First-principles data

ordered Ge0.125Si0.875 (space group No. 38), +1% [001] uniaxial strain, lateral dimensions fixed by DFT (PBEsol) → softest optical mode frequency at q = 0 (negative if unstable) 84.04 cm⁻¹
CeMg (space group No. 221), +1.6% uniaxial strain parallel to [001] by PET-OMat-S (machine-learned potential) → softest optical mode frequency at q = 0 (negative if unstable) 215.2 cm⁻¹
Sb2Te3, atomically thin sheet, biaxial in-plane strain ε = +2% by PET-OMat-S (machine-learned potential) → softest optical mode frequency at q = 0 (negative if unstable) 43.62 cm⁻¹
Ag2Zr (space group No. 139) by PET-OMAD-S (machine-learned potential) → softest optical mode frequency at q = 0 (negative if unstable) 141.8 cm⁻¹
CdZnSSe (space group Pmm2), -1.6% uniaxial strain along [001] by PET-MAD-S 1.6 (machine-learned potential) → softest optical mode frequency at q = 0 (negative if unstable) 63.69 cm⁻¹
buetschliite (C2CaK2O6) by DFT (PBE) → softest optical mode frequency at q = 0 (negative if unstable) 53.01 cm⁻¹, orientationally averaged electronic relative permittivity εr,∞ 2.519, polarization-averaged long-wavelength refractive index 1.587, ne − no -0.177; vs measured: refractive index = 1.605 (at 589 nm, in the basal plane)
Na2Nb2O3Se3 (space group R3) by MACE-MPA-0 (machine-learned potential) → softest optical mode frequency at q = 0 (negative if unstable) -67.63 cm⁻¹
C2ScTa (space group No. 166), +0.8% isotropic strain within the (0001) plane by DFT (PBEsol) → softest optical mode frequency at q = 0 (negative if unstable) 189.0 cm⁻¹
ordered Ta0.75Nb0.25C (space group No. 12) by PET-OMAD-S (machine-learned potential) → softest optical mode frequency at q = 0 (negative if unstable) 84.50 cm⁻¹
Al3As2P (space group No. 44) by PBEsol+D3(BJ) → softest optical mode frequency at q = 0 (negative if unstable) 88.78 cm⁻¹
TiSiC2 (space group P63mc) by PET-OMAD-S (machine-learned potential) → softest optical mode frequency at q = 0 (negative if unstable) 51.31 cm⁻¹
ordered OsGe0.25Si0.75 (space group No. 146) by PET-OMat-S (machine-learned potential) → softest optical mode frequency at q = 0 (negative if unstable) 118.8 cm⁻¹
ordered In0.5Ga0.25Al0.25Sb (space group No. 25) by DFT (PBEsol) → softest optical mode frequency at q = 0 (negative if unstable) 40.49 cm⁻¹
O6PbSrZr2 (space group No. 99) by SevenNet-0 (machine-learned potential) → softest optical mode frequency at q = 0 (negative if unstable) -69.47 cm⁻¹
ordered Ge0.5Si0.5O2 (space group No. 65), -2% uniaxial strain parallel to [001] by PET-OMat-S (machine-learned potential) → softest optical mode frequency at q = 0 (negative if unstable) 149.3 cm⁻¹
zinc-blende BP (space group F-43m), -1.5% uniaxial strain along [111] by DFT (PBEsol) → softest optical mode frequency at q = 0 (negative if unstable) 815.5 cm⁻¹, orientationally averaged electronic relative permittivity εr,∞ 9.310; vs measured: unstrained BP (zincblende, F-43m): electronic permittivity = 8.6
CdZnSi4O10 (space group Amm2) by MACE-MPA-0 (machine-learned potential) → softest optical mode frequency at q = 0 (negative if unstable) 75.73 cm⁻¹
Fe5B2Ge (space group I4/mcm) by PET-OMat-S (machine-learned potential) → softest optical mode frequency at q = 0 (negative if unstable) 140.5 cm⁻¹
CCaO3 (space group No. 160) by MACE-MPA-0 (machine-learned potential) → softest optical mode frequency at q = 0 (negative if unstable) -124.9 cm⁻¹
ScBSF4 (space group F-43m) by SevenNet-0 (machine-learned potential) → softest optical mode frequency at q = 0 (negative if unstable) -113.0 cm⁻¹
ordered Sc0.5Ga0.5N (space group No. 156) by DFT (PBE) → softest optical mode frequency at q = 0 (negative if unstable) 144.5 cm⁻¹
ordered NiGe0.25Si0.75 (space group No. 6) by PET-OMat-S (machine-learned potential) → softest optical mode frequency at q = 0 (negative if unstable) 137.6 cm⁻¹
Cs2PtAuF6 (space group Fm-3m) by CHGNet 0.3.0 (machine-learned potential) → softest optical mode frequency at q = 0 (negative if unstable) -53.59 cm⁻¹
CoFe2Pd (space group No. 187) by SevenNet-0 (machine-learned potential) → softest optical mode frequency at q = 0 (negative if unstable) 42.15 cm⁻¹
1T-HfSe2 (space group P-3m1) by DFT-LDA → softest optical mode frequency at q = 0 (negative if unstable) 95.33 cm⁻¹
Ni3Pd (space group No. 225) by MEAM (force field) → softest optical mode frequency at q = 0 (negative if unstable) 212.7 cm⁻¹
Ga2TeSe (space group R3m), -1.5% biaxial strain in the (0001) plane by r2SCAN+rVV10 → softest optical mode frequency at q = 0 (negative if unstable) 52.85 cm⁻¹
AlCl3, sheet by DFT-LDA → softest optical mode frequency at q = 0 (negative if unstable) 112.7 cm⁻¹
PbZn4S4Se (space group R3m) by MACE-MPA-0 (machine-learned potential) → softest optical mode frequency at q = 0 (negative if unstable) 14.20 cm⁻¹
KI (space group Fm-3m), -1.5% uniaxial strain along [110] by PBEsol+D3(BJ) → softest optical mode frequency at q = 0 (negative if unstable) 116.8 cm⁻¹, orientationally averaged electronic relative permittivity εr,∞ 3.087, polarization-averaged long-wavelength refractive index 1.757; vs measured: unstrained KI (Fm-3m): electronic permittivity = 2.7; unstrained KI (cubic, Fm-3m): refractive index = 1.667 (at 589 nm)
AgH4InO4 (space group No. 10) by PBE+D3(BJ) → softest optical mode frequency at q = 0 (negative if unstable) -195.6 cm⁻¹
Cl3K5S (space group No. 189) by PET-OMAD-S (machine-learned potential) → softest optical mode frequency at q = 0 (negative if unstable) -50.23 cm⁻¹